Within PBE, Ti4C3N (space group R-3m) (-2.25% biaxial strain in the (0001) plane) is found to have an a of 2.983 angstrom, a unit-cell parameter c of 30.21 angstrom, a density ρ of 5.169 g/cm^3, a mean NN distance of 2.118 angstrom, a minimum first-shell distance around N of 2.145 angstrom and a largest N–ligand distance in the first coordination shell of 2.145 angstrom.
monoclinic FeSeO3F (space group P21/c) was studied in PBE+U, where its a equals 5.076 angstrom, its b equals 5.302 angstrom, its unit-cell parameter c equals 12.48 angstrom and its angle between the a and c axes of the conventional cell equals 105.9 deg. When it is measured, a = 4.956 Å (single crystal, 293 K, single-crystal diffraction, on the paper's own axes).
Within PBEsol, tetragonal Al2PtRh (space group P4/mmm) (-0.75% biaxial strain in the (001) plane) is found to have an a of 3.066 angstrom, a unit-cell parameter c of 5.790 angstrom, a density ρ of 10.73 g/cm^3, a mean NN distance of 2.597 angstrom, a minimum first-shell distance around Pt of 2.629 angstrom and a largest Pt–ligand distance in the first coordination shell of 3.066 angstrom.
Within PBE, rocksalt TiN (space group Fm-3m) is found to have an a of 4.251 angstrom, a density ρ of 5.349 g/cm^3, a mean NN distance of 2.126 angstrom, a minimum first-shell distance around N of 2.126 angstrom and a largest N–ligand distance in the first coordination shell of 2.126 angstrom. Measurements on TiN (Fm-3m) find a = 4.24 Å (fcc, bulk) and a density of 5.4 g/cm³ (cubic, 293 K).